First-principles data

Measurements on GaN (P63mc) find a formation enthalpy of -160 kJ/mol (298 K, thermochemical tables). With PBEsol+D3(BJ), we obtain for β-GaN (remark: doubtful: it includes the strain energy of another functional's geometry) a formation enthalpy of -0.59 eV/atom.
Calculations on Sn3As4 (P63/m) with DFT (r2SCAN) yield a formation enthalpy of 0.15 eV/atom.
Experiment gives CaF2 (fluorspar, Fm-3m) a formation enthalpy of -1214 kJ/mol. Calculations on cotunnite-type CaF2 with PBE+D3(BJ) yield a formation enthalpy of -4.25 eV/atom.
Calculations on CuKO (P63/mmc) with DFT-LDA (remark: doubtful: it includes the strain energy of another functional's geometry) yield a formation enthalpy of -0.85 eV/atom.